{"formula": "cerium copper silicide (CeCu2Si2)", "sg": "I4/mmm, tetragonal", "xc": "rev-vdW-DF2", "isotropic modulus of rigidity [GPa]": 75.0, "orientation-averaged Young's modulus [GPa]": 185, "ν (polycrystalline)": 0.236, "c11 [GPa]": 212, "c12 [GPa]": 52.5, "c13 [GPa]": 83.6}
{"formula": "monazite SmPO4", "xc": "PBEsol", "formation energy per atom [eV per atom]": -3.08, "measured": "formation enthalpy = -1966 kJ/mol (monazite, powder, 298.15 K, high temperature drop solution calorimetry)"}
{"formula": "Cu2MnIn", "sg": "Fm-3m", "xc": "vdW-DF2", "magnetization M [μB/atom]": 0.94, "measured": "saturation moment per atom = 1 μB"}
{"formula": "fcc Al", "xc": "r2SCAN+rVV10", "atomization energy per atom [eV per atom]": 3.74, "measured": "cohesive energy = 75 kcal/mol, or 3.25 eV per atom (298 K)"}
{"formula": "zinc-blende GaSb", "xc": "OFR2", "speed of sound for longitudinal waves [km s⁻¹]": 4.36, "shear wave velocity [km s⁻¹]": 2.43, "Debye temperature [K]": 263, "measured": "longitudinal speed of sound = 4.26 km/s (298 K), transverse speed of sound = 2.52 km/s, Debye temperature = 269 K (cubic, 300 K)"}
{"formula": "chalcopyrite AgAlS2", "xc": "HSE06", "lattice constant a [Å]": 5.744, "c-axis lattice parameter [Å]": 10.388, "measured": "a = 5.707, c = 10.28 Å (chalcopyrite, 298 K)"}
{"formula": "antifluorite Li2O", "xc": "B3LYP", "isotropic modulus of rigidity [GPa]": 74.5, "orientation-averaged Young's modulus [GPa]": 174, "ν (polycrystalline)": 0.166, "c11 [GPa]": 219, "c12 [GPa]": 20.6, "c13 [GPa]": 20.6, "measured": "Young's modulus = 140 GPa (ceramic), C11 = 202 GPa (300 K, inelastic neutron scattering), C12 = 25 GPa"}
{"formula": "K3Cu3Th2S7", "sg": "Cmcm", "case": "on the r2SCAN structure", "xc": "CAM-B3LYP", "calculated band-gap energy [eV]": 5.15, "measured": "optical gap = 2.49 eV (at an unstated temperature, by optical spectroscopy)"}
{"formula": "α-As", "xc": "r2SCAN+D3", "isotropic modulus of rigidity [GPa]": 30.2, "orientation-averaged Young's modulus [GPa]": 73.7, "ν (polycrystalline)": 0.220, "c11 [GPa]": 142, "c12 [GPa]": 48.1, "c13 [GPa]": 30.6, "measured": "Young's modulus = 39.8 GPa, C11 = 130 GPa (trigonal, single crystal, 298 K), C12 = 19.7 GPa (α-As), C13 = 62.3 GPa (295 K, quoted from Pace et al.)"}
{"formula": "rutile MgF2", "case": "structure from r2SCAN relaxation", "xc": "G₀W₀@HSE06", "calculated band-gap energy [eV]": 13.10, "measured": "band gap = 12.4 eV (reflectance)"}
{"formula": "copper niobium oxide (CuNb3O8)", "sg": "P2_1/c, monoclinic", "xc": "vdW-DF3-opt2", "formation energy per atom [eV per atom]": -2.54}
{"formula": "chalcopyrite ZnSiP2", "sg": "I-42d, tetragonal", "xc": "BEEF-vdW", "K0 [GPa]": 84, "measured": "bulk modulus = 97.5 GPa (powder)"}
{"formula": "cesium yttrium cadmium selenide (CsYCdSe3)", "sg": "Cmcm, orthorhombic", "xc": "r2SCAN+rVV10", "lattice constant a [Å]": 4.247, "cell length b [Å]": 15.820, "c-axis lattice parameter [Å]": 11.094, "measured": "a = 4.239, b = 15.819, c = 11.064 Å (153 K, diffraction, on the paper's own axes)"}
{"formula": "NaBa4Sb3O12", "sg": "Im-3m", "xc": "PBE", "remark": "of the electrons alone, at long wavelengths", "real part of the refractive index": 2.10, "birefringence": 0.000}
{"formula": "orthorhombic ZnGeN2", "sg": "Pna21", "xc": "SCAN", "mean atomic volume [A^3/atom]": 11.3, "measured": "volume = 11.40 Å³/atom (diffraction)"}
{"formula": "Li2In2SiSe6", "sg": "Cc, monoclinic", "xc": "HSEsol", "calculated minimum direct energy gap [eV]": 2.43, "measured": "band gap = 2.54 eV (powder)"}
{"formula": "calcite-type ZnCO3", "xc": "optB86b-vdW", "lattice constant a [Å]": 4.682, "c-axis lattice parameter [Å]": 14.958, "measured": "a = 4.653, c = 15.025 Å (calcite type (smithsonite), 299 K, X-ray diffraction)"}
{"formula": "CsSc(SeO3)2", "sg": "Pnma", "xc": "BLYP", "remark": "it relaxed far from the starting structure", "mean atomic volume [A^3/atom]": 19.4, "measured": "volume = 17.12 Å³/atom (298 K, diffraction)"}
{"formula": "Na3VB6O13", "sg": "P2_12_12_1, orthorhombic", "case": "structure from r2SCAN relaxation", "xc": "r2SCAN0", "calculated band-gap energy [eV]": 6.22}
{"formula": "rock-salt NaI", "xc": "AM05", "K0 [GPa]": 14, "measured": "bulk modulus = 14.9 GPa (single crystal, 298 K, from measured single-crystal elastic constants)"}
{"formula": "rutile SnO2", "sg": "P42/mnm", "xc": "PET-OMATPES (a learned potential that was trained on r2SCAN), at its own relaxed structure and not DFT's", "mean atomic volume [A^3/atom]": 12.1, "measured": "volume = 11.92 Å³/atom (diffraction)"}
{"formula": "diopside (CaMgSi2O6)", "sg": "C2/c, monoclinic", "xc": "RPBE", "formation energy per atom [eV per atom]": -2.74, "measured": "formation enthalpy = -3206.2 kJ/mol (diopside, 298 K)"}
{"formula": "cerium nickel carbide (CeNiC2)", "sg": "Amm2, orthorhombic", "xc": "r2SCAN+D4", "mean atomic volume [A^3/atom]": 13.1}
{"formula": "rock-salt LaS", "xc": "LDA", "lattice constant a [Å]": 5.768, "measured": "a = 5.857 Å (rocksalt, powder XRD)"}